Computed values

With revPBE, we obtain for hexagonal diamond Si (P63/mmc) (at 4 GPa) a hole mass (harmonic mean over directions) of 0.269 m_e. Measurements on Si (Fd-3m) at ambient pressure find a hole mass of 0.5 m_e (single effective mass).
With GGA-PBE, we obtain for ilmenite-type MgSiO3 (under 6 GPa pressure) (remark: doubtful) a hole mass (harmonic mean over directions) of 2.401 m_e.
Calculations on wurtzite BN (+2.25% [11-20]/[0001] shear strain) with WC yield a hole mass (harmonic mean over directions) of 0.700 m_e.
With r²SCAN, we obtain for GaAlN2 (R3m) (-0.8% biaxial strain parallel to (0001)) a hole mass (harmonic mean over directions) of 0.522 m_e, an energy relative to the unstrained cell of 2.358 meV/atom and a mean in-plane stress, positive in tension of -4.116 GPa.
Calculations on cubic AlAs (uniaxially strained by -1% along [001]) with GGA-PBEsol yield a hole mass (harmonic mean over directions) of 0.227 m_e, a shear modulus (Hill average) of 39.59 GPa, a Young's modulus (Hill average) of 100.7 GPa, an energy relative to the unstrained cell of 0.518 meV/atom and a uniaxial stress, positive in tension of -0.702 GPa. As measured, unstrained AlAs (F-43m) has a shear modulus of 44 GPa and a Young's modulus of 116 GPa.
Calculations on AlBN2 (P-4m2) (+2% biaxial strain parallel to (110)) with r²SCAN yield a hole mass (harmonic mean over directions) of 0.683 m_e, an energy relative to the unstrained cell of 9.245 meV/atom and a mean in-plane stress, positive in tension of 9.119 GPa.
Calculations on diamond (C) (uniaxially strained by +1.6% along [001]) with GFN1-xTB (tight binding) yield a hole mass (harmonic mean over directions) of 0.423 m_e, an energy relative to the unstrained cell of 4.255 meV/atom and a uniaxial stress, positive in tension of 15.35 GPa. Experiment gives C (diamond, Fd-3m) a hole mass of 1.1 m_e (single crystal, 1e+16 carriers per cm³, 300 K, type IIb, p-type, optical).
Calculations on beta-cristobalite SiO2 (I-42d) (at 8 GPa) with GGA-PBEsol (remark: doubtful) yield a hole mass (harmonic mean over directions) of 4.062 m_e.
With r2SCAN+D3(BJ), we obtain for rock-salt KCl (under 2 GPa pressure) a hole mass (harmonic mean over directions) of 1.496 m_e.
With r²SCAN, we obtain for CaCAs2 (R-3m) a hole mass (harmonic mean over directions) of 0.237 m_e.
With optB88-vdW, we obtain for zinc-blende ZnS (-1.5% biaxial strain parallel to (001)) a hole mass (harmonic mean over directions) of 0.369 m_e, an energy relative to the unstrained cell of 2.699 meV/atom and a mean in-plane stress, positive in tension of -1.354 GPa. Experimentally, unstrained ZnS (zincblende, F-43m) has a hole mass of 0.59 m_e (300 K).
With DFT-LDA, we obtain for zinc-blende SiC (uniaxially strained by -3% along [001]) a hole mass (harmonic mean over directions) of 0.505 m_e, an energy relative to the unstrained cell of 9.151 meV/atom and a uniaxial stress, positive in tension of -9.365 GPa. Experiment gives unstrained SiC (3C, F-43m) a hole mass of 0.45 m_e.
Calculations on CaHgZnTe3 (P3m1) with DFT-LDA yield a hole mass (harmonic mean over directions) of 0.267 m_e.
Calculations on cubic BAs (F-43m) (+0.8% biaxial strain parallel to (111)) with GGA-PBE yield a hole mass (harmonic mean over directions) of 0.233 m_e.
Calculations on ScInN2 (R3m) with revPBE yield a hole mass (harmonic mean over directions) of 0.950 m_e.
Calculations on GeC (R-3m) (+2.4% uniaxial strain along [0001]) with DFT-LDA (remark: doubtful: the gap is so narrow that the bands may be inverted) yield a hole mass (harmonic mean over directions) of 0.304 m_e.
Calculations on CsAu3Te2 (P-3m1) with WC yield a hole mass (harmonic mean over directions) of 0.654 m_e.
Calculations on ZnSiN2 (P3m1) (+2% biaxial strain parallel to (0001)) with GGA-PBEsol yield a hole mass (harmonic mean over directions) of 0.575 m_e, a shear modulus (Hill average) of 90.25 GPa, a Young's modulus (Hill average) of 228.9 GPa, an elastic constant C11 of 287.6 GPa and an elastic constant C12 of 107.7 GPa.
With rSCAN, we obtain for xenotime YPO4 (I4_1/amd) a hole mass (harmonic mean over directions) of 2.760 m_e.
With GGA-PBEsol, we obtain for Ba4Cl5F3 (P-43m) (remark: doubtful) a hole mass (harmonic mean over directions) of 1.848 m_e.
With LAK, we obtain for ScAlGaN3 (P3m1) a hole mass (harmonic mean over directions) of 0.736 m_e.
Calculations on wurtzite BP with GGA-PBEsol yield a hole mass (harmonic mean over directions) of 0.361 m_e, a shear modulus (Hill average) of 164.1 GPa, a Young's modulus (Hill average) of 372.2 GPa, an elastic constant C11 of 413.1 GPa and an elastic constant C12 of 62.97 GPa. In experiments on BP (F-43m), the shear modulus is 157 GPa (polycrystal, derived from nanoindentation modulus and X-ray bulk modulus) and the Young's modulus is 362 GPa (polycrystal, nanoindentation).
Calculations on CuAu-ordered InGaP2 (P-4m2) with GGA-PBEsol yield a hole mass (harmonic mean over directions) of 0.159 m_e, a shear modulus (Hill average) of 40.04 GPa, a Young's modulus (Hill average) of 101.9 GPa, an elastic constant C11 of 134.4 GPa and an elastic constant C12 of 31.28 GPa.
With GGA-PBEsol, we obtain for calcite-type NaNO3 (under 2.5 GPa pressure) (remark: doubtful) a hole mass (harmonic mean over directions) of 6.498 m_e.